First-principles data

Compound, Symmetry, Case, lab value, Method, Remark, Calculated band gap [eV]
monoclinic BaSr15Nb8O24N8, Cm, -, -, HSE06, -, 1.52
Y16FeW7O48, P1, -, -, HSE06, -, 2.51
tetragonal RaAg2GeS4, I-42m, -, -, HSE06, -, 1.69
hexagonal NbFeB, P-62m, -, -, r2SCAN, -, 0.00
orthorhombic Rb2SnAs2, Ibam, -, -, HSE06, -, 1.58
trigonal ZnSc8In4O18, P-3, NSP calculation, -, r2SCAN, -, 0.84
Ba3Sc2O5F2, I4/mmm, -, -, HSE06, -, 5.47
tetragonal Cu2GaBSe4, I-4, -, -, DD-RSH-CAM with spin-orbit coupling, -, 2.50
orthorhombic Y2Mo3O12, Pbcn, -, "Y2Mo3O12 (phase not stated): optical gap = 4.1 eV (undoped, sol-gel sample, absorbs water, optical absorption)", r2SCAN+U, -, 4.44
CaCrO4·H2O, Pbca, -, -, HSE06, -, 4.34
orthorhombic Ge2SiS6, Ibam, -, -, HSE06, -, 2.73
hcp Tm, P63/mmc, -, "band gap = 0 eV (a metal, no gap)", r2SCAN, 4f levels left out, 0.00
Bi2O2(TeO3), Aem2, -, band gap = 3.21 eV, HSE06, -, 3.61
orthorhombic Nb2MoCr, Immm, -, -, r2SCAN, -, 0.00
monoclinic Al16Ge6O32(BO4)(AsO4), Pm, NSP calculation, -, r2SCAN, -, 3.86
tetragonal CaPt4In6, I-42m, -, -, r2SCAN, -, 0.00
rhombohedral Hg2TeSe, R3m, -, -, r2SCAN+rVV10, -, 0.00
Ca7Ag16SnSe16, P-3m1, -, -, r2SCANh, -, 1.38
trigonal Na8Tl7Ni8SbF48, P3, -, -, HSE06, -, 3.02
Sr2YBiO6, Pn-3, -, -, r2SCANh, -, 3.91
CsTaN2, I-42d, -, "CsTaN2 (Fd-3m): band gap = 2.2 eV (powder, diffuse reflectance)", HSE06, -, 3.20
Sr3MnTi2O9, P-3m1, -, -, HSE06, -, 3.38
half-Heusler TiNiSn, -, -, -, r2SCAN+rVV10, -, 0.55
cubic Li3Ag, Fm-3m, -, -, r2SCAN, -, 0.00
danburite (CaSi2B2O8), -, -, -, an optimally tuned hybrid, -, 9.68
K4Hf5O12, P-3m1, -, -, HSE06, -, 4.73
triclinic Ca16Sn15O46(CO2), P-1, -, -, r2SCANh, -, 3.47
alpha-B2O3, P3121, -, "band gap = 9.0 eV (α, hexagonal)", HSE06, -, 8.46
gamma-Zn3(PO4)2, P21/c, -, -, HSE06, -, 5.65
rhombohedral SrTa2O3(PO4)2, R-3m, -, -, HSE06, -, 4.22
tetragonal Ag2CdGeTe4, I-4, -, -, r2SCAN+rVV10, -, 0.36
triclinic Tl3SiTe3, P-1, -, -, r2SCAN+rVV10, -, 1.21